DFT results

formula & space group & case & theory & remark & result & expt. \\
\hline
rhombohedral AgBiP2Se6 & R3 & - & HSE06 hybrid DFT & - & calculated electronic band gap 2.29 eV & AgBiP2Se6 (R-3): band gap = 1.44 eV (single crystal, optical transmission) \\
LiNiRh2 & Imm2 & - & PBEsol+DMFT at 600 K with a fixed double counting, paramagnetic & - & gap in the paramagnetic DMFT spectral function 0.0 eV; ratio of the DMFT effective mass to the band mass 1.5; DMFT electronic specific heat coefficient per formula unit 16.0 mJ/(mol K²); largest equal-time local moment ⟨m_z²⟩^(1/2) from dynamical mean-field theory (DMFT) 1.25 Bohr magnetons; largest long-lived local moment of the paramagnet along a single axis from dynamical mean-field theory 0.2 Bohr magnetons & - \\
orthorhombic ZrMn2Fe4Al6 & Immm & - & r2SCAN meta-GGA & - & total magnetic moment per atom 0.99 μB/atom & - \\
alpha-PbO2-type tin dioxide & Pbcn & - & r2SCAN meta-GGA & - & calculated density 7.03 g/cm^3; decomposition energy ΔEd (compound minus competing phases) 17 meV/atom; cohesive energy Ec 4.83 eV per atom & SnO2 (P42/mnm): cohesive energy = 4.76 eV per atom (heats of formation); SnO2 (tetragonal, hexagonal or orthorhombic): density = 6.95 g/cm³ \\
trigonal BaSrCu2As2 & P-3m1 & - & r2SCAN meta-GGA & - & calculated density 5.87 g/cm^3; decomposition energy ΔEd (compound minus competing phases) 1 meV/atom; cohesive energy Ec 3.82 eV per atom; density of states at the Fermi energy 0.06 per eV per atom & - \\
trigonal ThRuI & P-3m1 & - & r2SCAN meta-GGA & the magnetic order is undecided & maximum atomic magnetic moment μ_max 0.16 Bohr magnetons; magnetisation μ0M 0.02 T; absolute spin polarisation at the Fermi level 71 %; energy gain of the FM state over the most stable alternative spin configuration 3 meV per magnetic atom & - \\
K3Fe2Cl9 & R3m & - & r²SCAN+U+rVV10 & - & maximum atomic magnetic moment μ_max 3.99 Bohr magnetons; magnetisation μ0M 0.00 T; energy gain of the FM state over the most stable alternative spin configuration -9 meV per magnetic atom & - \\
hexagonal Ce2CuSi3 & P6/mmm & - & r2SCAN meta-GGA & - & cell volume per atom 20.4 A^3/atom & - \\
monoclinic NbVF6 & P2_1/c & - & r²SCAN+rVV10 & - & cell volume per atom 13.8 A^3/atom & - \\
NaLuF4 & P3 & - & r²SCAN0 & - & total magnetic moment per atom 0.00 μB/atom & - \\
tetragonal SrCaFe2O4 & I4/mmm & start: r²SCAN & DFT (r²SCAN) & - & energy gap Eg of the r²SCAN calculation used as input to G₀W₀ 0.72 eV & - \\
monoclinic K2SiSe3 & C2/m & - & HSE06 hybrid DFT & - & calculated lowest direct bandgap 2.91 eV & - \\